According to HSE06, the (001) facet of Cs2 Po5 (C2/m) (15.9 Å thick layer) has a conduction band minimum below the vacuum level of 3.03 eV.
At the EAM (force field) level, Ag2 Cu4 Ni1 (R3m) shows a bulk modulus K of 117 GPa.
At the r2SCAN+D3(BJ)-ATM level, the Al$_\text{Pt}$ defect (site 1 of 2) in Pt4 Se10 Ti1 (P$\bar{3}$m1) (1/12 substitution) (remark: doubtful: it includes the strain energy of another functional's geometry) shows a substitution energy E$_{sub}$ of -1.15 eV.
According to r²SCAN, Sr2Pt2SbAs3 (Amm2) has a crystallographic density D$_x$ of 8.065 g/cm3, a mean nearest-neighbour (NN) spacing of 2.738 Å, a lattice parameter along the a axis of 4.701 Å, a unit-cell edge length b of 4.602 Å, a c-axis length of 17.36 Å and an average distance from As to its 3 nearest neighbors of 2.588 Å.
At the GGA-PBEsol level, the (010) facet of Al1 Nb1 O4 (P2$_1$2$_1$2) (7.4 Å thick layer) shows an ionisation energy of 6.46 eV.
According to r²SCAN, the Vac$_\text{O}^{×}$ defect (next to 1 Al, 1 Ga and 2 Ni) in Al1 Ga1 Ni1 O4 (Imma) (28-atom supercell) (remark: not the ground state) has an average outward relaxation of the first-neighbor shell around the defect of -0.099 Å and a max. displacement of host atoms of 0.281 Å.
At the r²SCAN level, the Vac$_\text{N}^{×}$ defect (site 2 of 2) in Cl3 Mo1 N1 (P$\bar{1}$) (40-atom supercell) (remark: doubtful: the result may have an error that comes from the set-up or the analysis) shows a largest atomic spin magnetic moment of 0.780 μ_B.
At the optB88-vdW level, the (10$\bar{1}$0) facet of Ag1 In3 Ir2 Y3 (P$\bar{6}$2m) (6.6 Å thick layer) (remark: doubtful) shows a DOS near E$_F$ (about ±0.2 eV) of 0.792 states/eV per atom.
According to HSE06, the Vac$_\text{Ga}^{×}$ defect (site 2 of 5) in Ga12 Ti1 Y3 (P4/mmm) (32-atom supercell) has a DOS near E$_F$ (about ±0.4 eV) of 0.320 states/eV per atom.
Experimentally, bulk O3 V2 (C2/c) has a band gap of 0.6 eV (at an unstated temperature). According to HSEsol, the (100) facet of O3 V2 (C2/m) (9.9 Å thick layer) has a calculated electronic band gap of 0.00 eV.
At the LC-ωPBE level, a neutral As vacancy in Sr4As2Te (I41/amd) (28-atom cell) (remark: doubtful) shows a calculated maximum gap around the Fermi energy of 3.435 eV and a calculated ε(lowest unoccupied) − ε(highest occupied) of 3.435 eV.
According to HSE12+SOC, the (010) facet of Bi1 F1 O3 S1 (P2$_1$/m) (7.1 Å thick layer) (remark: doubtful: it includes the strain energy of another functional's geometry) has an E$_{surf}$ of 0.21 J m⁻².
According to r2SCAN+D3(BJ), the (010) facet of Ge3 Si1 (Pmm2) (6.5 Å film with H-terminated surfaces) has an ionisation energy of 4.60 eV.
According to r²SCAN, the Vac$_\text{Pd}^{×}$ defect (next to 3 Co and 9 Pd) in Co2 Pd3 (R$\bar{3}$m) (35-atom supercell) has a net spin magnetic moment per cell of 33.77 μ_B and a largest atomic spin magnetic moment of 2.179 μ_B.
According to r2SCAN-L, In3 Sn1 (Pm$\bar{3}$m) (remark: doubtful) has a DOS near E$_F$ (about ±0.4 eV) of 0.547 states/eV per atom.
According to HSE06, Sb1 Sc2 Se1 (Pnma) has a calculated electronic band gap of 0.00 eV.